r2SCAN+rVV10 predicts that Cu4AuPO4 in P-1 (remark: the magnetic order is undecided) has a maximum local magnetic moment of 0.44 μB, a μ_0M_s of 0.08 T and an abs((N_↑ − N_↓)/(N_↑ + N_↓)) at EF of 0.00 %.
r2SCAN+rVV10 gives the bismuth copper oxide BiCu3O4 in Pbcm a maximum local magnetic moment of 0.55 μB, a μ_0M_s of 0.00 T and an energy change from FM to the most stable non-FM ordering of -62 meV per magnetic atom.
r2SCAN predicts that Ti8Mn13Al3 intermetallic in C2/m has a maximum local magnetic moment of 2.80 μB, a μ_0M_s of 0.06 T and an abs((N_↑ − N_↓)/(N_↑ + N_↓)) at EF of 2 %.
r2SCAN gives the zinc iron technetium oxide Zn2Fe2Tc2O9 in P-3c1 a maximum local magnetic moment of 3.74 μB, a μ_0M_s of 0.00 T and an energy change from FM to the most stable non-FM ordering of -324 meV per magnetic atom.
r2SCAN+rVV10 predicts that the tin niobium telluride Sn3NbTe5 in P-1 has a maximum local magnetic moment of 0.17 μB, a μ_0M_s of 0.00 T and an abs((N_↑ − N_↓)/(N_↑ + N_↓)) at EF of 0.00 %.
r2SCAN+U predicts that Cr2Si5O12 in P1 has a maximum local magnetic moment of 2.92 μB, a μ_0M_s of 0.00 T and an energy change from FM to the most stable non-FM ordering of -244.1 meV per magnetic atom.
r2SCAN predicts that the molybdenum aluminum boride Mo3Al4B2 in P2/c (remark: the magnetic order is undecided) has a maximum local magnetic moment of 0.14 μB, a μ_0M_s of 0.01 T, an abs((N_↑ − N_↓)/(N_↑ + N_↓)) at EF of 6 % and an energy change from FM to the most stable non-FM ordering of 2 meV per magnetic atom.
r2SCAN gives Cr5CoGa3 intermetallic in P4/nmm a maximum local magnetic moment of 2.89 μB, a μ_0M_s of 0.00 T and an abs((N_↑ − N_↓)/(N_↑ + N_↓)) at EF of 0.00 %.
r2SCAN predicts that YIrO4 in Pc has a maximum local magnetic moment of 0.68 μB, a μ_0M_s of 0.00 T and an energy change from FM to the most stable non-FM ordering of -27.1 meV per magnetic atom.
r2SCAN gives VNiSi2 in Cmmm a maximum local magnetic moment of 0.93 μB, a μ_0M_s of 0.00 T, an abs((N_↑ − N_↓)/(N_↑ + N_↓)) at EF of 0.00 % and an energy change from FM to the most stable non-FM ordering of -6 meV per magnetic atom.
PBEsol gives LaMgCo2 intermetallic in Pmma (remark: the magnetic order is undecided) a maximum local magnetic moment of 1.31 μB, a μ_0M_s of 0.32 T, an abs((N_↑ − N_↓)/(N_↑ + N_↓)) at EF of 36 % and an energy change from FM to the most stable non-FM ordering of 0.0 meV per magnetic atom.
r2SCAN predicts that the strontium scandium titanium oxide Sr3ScTiO6 in R-3c (remark: the magnetic order is undecided) has a maximum local magnetic moment of 0.43 μB and a μ_0M_s of 0.00 T.
r2SCAN gives the titanium nickel germanide Ti2NiGe2 in Pm (remark: the magnetic order is undecided) a maximum local magnetic moment of 0.30 μB, a μ_0M_s of 0.01 T, an abs((N_↑ − N_↓)/(N_↑ + N_↓)) at EF of 4 % and an energy change from FM to the most stable non-FM ordering of 0.0 meV per magnetic atom.
r2SCAN+U+rVV10 gives the rubidium silver iron chloride Rb2AgFeCl6 in I4/m a maximum local magnetic moment of 4.00 μB, a μ_0M_s of 0.00 T and an energy change from FM to the most stable non-FM ordering of -50 meV per magnetic atom.
r2SCAN predicts that the magnesium manganese vanadium oxide MgMnVO3 in P3m1 has a maximum local magnetic moment of 4.12 μB, a μ_0M_s of 0.00 T and an energy change from FM to the most stable non-FM ordering of -216 meV per magnetic atom.
r2SCAN gives SrCa2BiN3 in C2/m a maximum local magnetic moment of 0.25 μB, a μ_0M_s of 0.01 T and an abs((N_↑ − N_↓)/(N_↑ + N_↓)) at EF of 8 %.
r2SCAN+rVV10 gives Ru3Se5F2 in Cm a maximum local magnetic moment of 0.63 μB, a μ_0M_s of 0.00 T, an abs((N_↑ − N_↓)/(N_↑ + N_↓)) at EF of 0.00 % and an energy change from FM to the most stable non-FM ordering of -8 meV per magnetic atom.
r2SCAN gives K3Rh2 intermetallic in P-1 (remark: the magnetic order is undecided) a maximum local magnetic moment of 0.25 μB, a μ_0M_s of 0.02 T, an abs((N_↑ − N_↓)/(N_↑ + N_↓)) at EF of 9 % and an energy change from FM to the most stable non-FM ordering of 0.0 meV per magnetic atom.
r2SCAN predicts that WMn3 intermetallic in Cmcm has a maximum local magnetic moment of 3.56 μB, a μ_0M_s of 0.34 T, an abs((N_↑ − N_↓)/(N_↑ + N_↓)) at EF of 43 % and an energy change from FM to the most stable non-FM ordering of -62 meV per magnetic atom.
r2SCAN predicts that Co2Al intermetallic in Pnma has a maximum local magnetic moment of 1.59 μB, a μ_0M_s of 0.99 T, an abs((N_↑ − N_↓)/(N_↑ + N_↓)) at EF of 10 % and an energy change from FM to the most stable non-FM ordering of 53 meV per magnetic atom.
r2SCAN+U predicts that the sodium chromium fluoride NaCrF6 in R-3 (remark: the magnetic order is undecided) has a maximum local magnetic moment of 0.86 μB, a μ_0M_s of 0.11 T and an energy change from FM to the most stable non-FM ordering of 0.0 meV per magnetic atom.
PBEsol gives MnFeB2 in I41md a maximum local magnetic moment of 1.67 μB, a μ_0M_s of 1.20 T, an abs((N_↑ − N_↓)/(N_↑ + N_↓)) at EF of 31 % and an energy change from FM to the most stable non-FM ordering of 6 meV per magnetic atom. Experiment gives MnFeB2 (alloy, Pnma) a saturation moment per atom of 0.6816 μB (magnetometry).
r2SCAN+U predicts that CoAlBO4 in Pnma has a maximum local magnetic moment of 2.61 μB, a μ_0M_s of 0.00 T and an energy change from FM to the most stable non-FM ordering of -2 meV per magnetic atom.
r2SCAN+rVV10 gives V2OS3 in C2/m (remark: the magnetic order is undecided) a maximum local magnetic moment of 1.05 μB, a μ_0M_s of 0.22 T, an abs((N_↑ − N_↓)/(N_↑ + N_↓)) at EF of 78 % and an energy change from FM to the most stable non-FM ordering of 3 meV per magnetic atom.